Formula & Symmetry & Case & lab value & Theory & Result \\
\hline
sulvanite Cu3NbTe4 & P-43m & temperature: 600, carriers: electrons, doping: 19 & - & r2SCAN's bands with HSE06's correction to the gap (with spin-orbit coupling) & calculated band gap with spin-orbit coupling 1.49 eV \\
CuGa3P2Se2 & P-4m2 & temperature: 600, carriers: holes, doping: 19 & - & r2SCAN's bands with HSE06's correction to the gap (with spin-orbit coupling) & calculated band gap with spin-orbit coupling 1.55 eV \\
ordered LiTa0.125Nb0.875O3 & R3 & - & - & HSE06 hybrid DFT & calculated band gap with spin-orbit coupling 5.10 eV; density 5.01 g/cm³; energy above competing phases 1 meV/atom \\
ordered Ba0.25Sr0.75TiO3 & I4mm & - & Ba0.25Sr0.75TiO3 (alloy, Pm-3m): band gap 3.4 eV (film, UV-vis spectrophotometry) & r2SCANh & calculated band gap with spin-orbit coupling 3.11 eV; density 5.38 g/cm³; energy above competing phases 5 meV/atom \\
Ga27As25N2 & P1 & - & - & HSE06 hybrid DFT & calculated band gap with spin-orbit coupling 0.76 eV \\